Calculated properties

Formula  Space group  System  Method  Remark  Result  experiment
orthorhombic Al₂In₄B₂Sb₃As₅  Amm2  -  MACE-MPA-0 (machine-learned potential)  -  ΔEf 0.00 eV per atom  -
trigonal MoWN₂  P3m1  neutral W monovacancy, under +1% of biaxial strain in the (0001) plane, 36-atom cell, from the pure elements  optB88-vdW  doubtful: it includes the strain energy of another functional's geometry  defect formation energy -1.58 eV  -
monoclinic Zn₂Mg₃O₅(100) surface  C2/m  8.6 Å film  TPSS  -  vacuum work function 4.95 eV  -
ZnSnO3  C2/m  -  DFT (PBEsol)  -  average high-frequency dielectric constant 4.338; n∞ (orientational average) 2.083  -
cubic AlYLuMg(110) surface  F4̄3m  7.6 Å film  PET-OMat-S (machine-learned potential)  -  surface energy σ 1.00 J/m^2  -
orthorhombic Nb₃TaN₄(100) surface  Imm2  4.4 Å film  DFT-LDA  -  vacuum work function 4.18 eV  -
CsLiAu2S2  C2/m  -  DFT (PBE)  doubtful  Au–neighbour distance averaged over the 2 closest atoms 2.345 Å  -
monoclinic Zn₄BeSeTe₄  Cm  Sb replacing Zn (site 4 of 4), 1 in 12  DFT (PBEsol)  -  unit cell dimension a 7.207 Å; lattice constant b 4.195 Å; unit cell dimension c 17.54 Å; average of the 4 shortest interatomic distances from the doping site 2.993 Å; ΔV_atom/V_atom 2.112 %  -
rhombohedral AlScO₃  R3̄c  -  DFT (PBE)  -  calculated band gap 3.91 eV  -
monoclinic BiNa₃O₄  P2/c  Zr replacing Bi, 1 in 4  r2SCAN meta-GGA  -  unit cell dimension a 5.807 Å; lattice constant b 6.690 Å; unit cell dimension c 5.658 Å; average of the 6 shortest interatomic distances from the doping site 2.119 Å; ΔV_atom/V_atom -0.012 %  -
alpha-quartz SiO₂(0001) surface  P3₁21  12.9 Å film  DFT (PBEsol)  doubtful: it includes the strain energy of another functional's geometry  surface energy σ 2.29 J/m^2  SiO2 (quartz, P3121): mean surface energy 0.78 J/m² (powder)
YNbO4  P21  (100) surface, 10.2 Å film  DFT (PBEsol)  -  valence band maximum below the vacuum level 6.82 eV  -
NaCl-type LuN(001) surface  -  7.1 Å film  DFT (PBE)  -  electron affinity (EA) 2.84 eV  -
monoclinic Ge₂ScSbTe₅(010) surface  Cm  8.9 Å film  DFT (PBEsol)  -  surface energy σ 0.28 J/m^2  -
orthorhombic ZnMgO₂(010) surface  Pmmn  4.2 Å film  HSE06@PBE  -  calculated band gap 3.84 eV  ZnMgO2 (alloy, P63mc): band gap 4.5 eV (film)
monoclinic ZrHfS₄(010) surface  P2₁/c  9.4 Å film  HSE06@PBE  -  valence band maximum below the vacuum level 6.94 eV  -